pyrite-type PdSe2, -1% uniaxial strain along [111] by PET-MAD-S 1.6 (machine-learned potential) => atomic volume 20.4 Å³/atom [measured: unstrained PdSe2 (Pbca): volume = 21.20 Å³/atom (diffraction)]
Al2CO [P-6m2, hexagonal], at 9 GPa by PBE0@PBE => calculated minimum direct band gap 3.914 eV